With PBE, we obtain for InAl₂ScO₆ (R3) a computed E_g^dir of 3.417 eV.
Calculations on AlIn₂N₃ (Cmc2₁) (P = 20 GPa) with PBE yield a computed E_g^dir of 0.881 eV.
With PBE0, we obtain for SnAl₂SrO₆ (R32) a computed E_g^dir of 2.848 eV.
Calculations on marcasite-type RuP₂ (Pnnm) with r2SCAN+rVV10 yield a computed E_g^dir of 1.132 eV.
Experiment gives unstrained ZnS (β, F-43m) a band gap of 3.6 eV (0 K). Calculations on zinc-blende ZnS (F-43m) ((111) biaxial strain, ε = -0.5%) with LDA yield a computed E_g^dir of 2.423 eV.
Calculations on zinc-blende SiGe with optB88-vdW yield a computed E_g^dir of 1.366 eV.
Calculations on Sc2InAlN4 (C2/m) (+1.6% uniaxial strain along [100]) with AM05 yield a computed E_g^dir of 1.714 eV.
When Si3N4 (Fd-3m) at ambient pressure is measured, the band gap is 5.05 eV. Calculations on willemite-II Si₃N₄ (P = 10 GPa) with HSE06@PBE yield a computed E_g^dir of 5.816 eV.
Calculations on HfSn2S6 (C2/m) (at 1.5 GPa) with LDA (remark: doubtful: the gap is so narrow that the bands may be crossed or inverted) yield a computed E_g^dir of 0.533 eV.
In the lab, TiZrO4 (alloy, Pbcn) at ambient pressure shows a band gap of 3.65 eV (diffuse reflectance at room temperature). Calculations on TiZrO₄ (P-4m2) (P = 6 GPa) with HSE06 yield a computed E_g^dir of 4.070 eV.
Calculations on CdYRbN₂ (P222) with vdW-DF yield a computed E_g^dir of 0.447 eV.
Calculations on ZnSiN₂ (P2₁/c) with HSE06@PBE yield a computed E_g^dir of 4.601 eV.
With LDA, we obtain for Ge₅SnN₈ (I-4) a computed E_g^dir of 1.645 eV.
With PBE, we obtain for HfSnO4 (R-3m) a computed E_g^dir of 1.855 eV.
As measured, BaZr0.5Sn0.5O3 (alloy, Pm-3m) has a band gap of 4.2 eV (UV-vis diffuse reflectance at room temperature). Calculations on Ba2ZrSnO6 (P4/mmm) with PBE0@PBE yield a computed E_g^dir of 4.590 eV.
When SiO2 (P42/mnm) is measured, the optical gap is 8.75 eV (single crystal, 290 K, optical absorption threshold). Calculations on α-PbO2-type SiO₂ with PBE+rVV10L yield a computed E_g^dir of 5.612 eV.